Calculated properties

evGW0@PBEsol predicts that gallium aluminum nitride (GaAl3N4) (No. 160) (at 4 GPa) has a calculated minimum vertical band gap of 4.899 eV. In the lab, GaAl3N4 (alloy, P63mc) shows a band gap of 5.2 eV (film, doped, 295 K, photoluminescence).

DFT (PBEsol) predicts that Sb2Te3 (antimony telluride) (No. 11) (remark: doubtful: the gap is so narrow that the bands may be crossed or inverted) has a calculated minimum vertical band gap of 0.205 eV.